| compound | space group | theory | result | expt. |
|---|---|---|---|---|
| Sb2SeTe2 | #160 | PBE+D3(BJ) | average volume per atom 29.5 A^3/atom | Sb2SeTe2 (R-3m): volume 30.32 Å³/atom (302 K, diffraction) |
| CdLi3 | #225 | PET-OMAD-S (machine-learned potential) | Voigt–Reuss–Hill shear modulus 8.70 GPa; isotropic Young's modulus in the Voigt–Reuss–Hill (VRH) scheme 23.31 GPa; stiffness matrix element C11 27.39 GPa; stiffness matrix element C12 22.75 GPa; stiffness matrix element C44 19.24 GPa; Poisson's ratio (Hill) 0.340 | - |